Computed values

## GdScO3 in P3m1, 3 + 3 superlattice
DFT-PBE results
cell volume per atom: 12.8 Å³/atom
measured: GdScO3 (Pnma): volume 12.47 Å³/atom (diffraction)

## MoWN2 in P-6m2, 2 + 2 superlattice
DFT-PBE results
E$_{form}$: -0.28 eV atom⁻¹

## MnAs in Pnma
PET-OMat-S (machine-learned potential) results
E$_{form}$: -0.29 eV atom⁻¹
measured: MnAs (P63/mmc): formation enthalpy -56.91 kJ/mol (powder)

## A15 Nb3Ga in Pm-3n
DFT-PBEsol results
DOS near E$_F$ (about ±0.4 eV): 1.313 states/eV per atom

## CuPt-ordered GaInSb$_2$ in R3m
DFT (LDA) results
remark: doubtful: it includes the strain energy of another functional's geometry
E$_{form}$: -0.05 eV atom⁻¹

## MoB$_4$ in Immm
PET-MAD-S 1.6 (machine-learned potential) results
cell volume per atom: 8.4 Å³/atom

## In2SeS, sheet, two layers, turned 180°, S over In
PBEsol+D3(BJ) results
binding energy per unit area between the two layers: 0.461 J m⁻²

## Fe2TeSeS2 in Pm, 1 + 1 superlattice
MACE-MPA-0 (machine-learned potential) results
cell volume per atom: 16.0 Å³/atom

## WSTe, two-dimensional crystal, two layers, turned 180°, S over W
DFT-PBE results
remark: doubtful
valence band maximum below the vacuum level: 3.06 eV

## GaIn$_3$Te$_2$S$_2$ in P3m1
DFT (LDA) results
remark: doubtful: it includes the strain energy of another functional's geometry
E$_{form}$: -0.37 eV atom⁻¹

## antiperovskite GaMn$_3$C
DFT-r2SCAN results
DOS near E$_F$ (about ±0.4 eV): 0.797 states/eV per atom
spin polarisation in the vicinity of the Fermi level: -33.45 %
highest spin moment of any atom: 2.276 μB
measured: ordered moment 1.54 μB (powder, for Mn, 150 K, neutron diffraction)

## CdMgCs$_2$Br$_6$ in P$\bar{3}$m1, 1 + 1 superlattice
HSE06@PBE results
calculated E$_g$: 4.50 eV

## Fe2CuNi in P4/mmm
MACE-MPA-0 (machine-learned potential) results
elastic stiffness constant C$_{44}$: 109.5 GPa
highest Gamma-point phonon wavenumber of the calculated cell: 259.7 cm^-1

## ZnMgCd$_4$N$_4$ in P4/nmm, 2 + 2 superlattice
DFT-PBEsol results
cell volume per atom: 14.7 Å³/atom

## Nb$_2$CO in R$\bar{3}$m
DFT-PBEsol results
unit cell dimension a: 3.153 Å
c-axis length: 15.63 Å
volumetric mass density: 7.916 g/cc
average nearest-neighbor distance: 2.189 Å
average bond length from C to its 6 closest atoms: 2.134 Å

## tetragonal PbTiO3 in P4mm
DFT-PBE results
E$_{form}$: -2.33 eV atom⁻¹
measured: formation enthalpy -1194 kJ/mol (298 K, Kubaschewski's thermochemical tables)

## marcasite-type FeSe2 in Pnnm
DFT-PBEsol results
cell volume per atom: 15.9 Å³/atom
measured: volume 16.61 Å³/atom (diffraction)

## Ti$_2$Ta$_2$Si$_3$Ge in Pmmm, 1 + 1 superlattice
DFT-PBEsol results
cell volume per atom: 15.1 Å³/atom

## NaAgAuAs in Amm2, 1 + 1 superlattice
PET-OMAD-S (machine-learned potential) results
cell volume per atom: 19.4 Å³/atom

## cubic SrTiO3 in Pm-3m
DFT-HSE06 results
calculated E$_g$: 3.33 eV
measured: band gap 3.2 eV (298 K)

## BiNaSe$_2$ in P3m1
DFT-PBE results
volumetric mass density: 4.708 g/cc
average nearest-neighbor distance: 2.764 Å
unit cell dimension a: 5.012 Å
c-axis length: 6.322 Å
average bond length from Se to its 4 closest atoms: 2.897 Å
measured: BiNaSe2 (NaCl type, disordered cations, Fm-3m): density 6.4 g/cm³ (powder, pycnometer)

## cubic PbBaO$_3$
DFT-PBEsol results
remark: doubtful: it includes the strain energy of another functional's geometry
E$_{form}$: -1.76 eV atom⁻¹

## NbVTaCN$_2$ in Amm2, 1 + 1 superlattice
DFT (LDA) results
DOS near E$_F$ (about ±0.4 eV): 0.315 states/eV per atom

## cubic SnBaO$_3$
DFT-r2SCAN results
remark: doubtful: it includes the strain energy of another functional's geometry
E$_{form}$: -2.47 eV atom⁻¹

## SnSb$_2$Te$_4$, two-dimensional crystal, two layers, turned 180°, Te over Te
rev-vdW-DF2 results
calculated E$_g$: 0.55 eV

## GaSrSi in Pmna, 2 + 2 superlattice
revPBE+D3(BJ) results
remark: doubtful: it includes the strain energy of another functional's geometry
E$_{form}$: -0.44 eV atom⁻¹

## SnS$_2$, two-dimensional crystal, two layers, parallel, S over a deeper S
DFT-HSE06 results
calculated E$_g$: 2.35 eV

## SiGeN$_2$O in Cm, 2 + 2 superlattice
DFT-PBE results
hole effective mass m$_h$* harmonically averaged over directions: 2.849 m_e

## GaPtHf$_2$ in Pmmm
DFT (LDA) results
DOS near E$_F$ (about ±0.4 eV): 0.835 states/eV per atom

## GaInS$_2$, two-dimensional crystal
PBE+D3(BJ) results
remark: doubtful
valence band maximum below the vacuum level: 6.55 eV

## NbTaNa$_2$O$_6$ in R3
DFT-PBE results
remark: doubtful
hole effective mass m$_h$* harmonically averaged over directions: 3.410 m_e

## rock-salt HfN in Fm-3m
PET-OMat-S (machine-learned potential) results
cell volume per atom: 11.6 Å³/atom
measured: volume 11.53 Å³/atom (diffraction)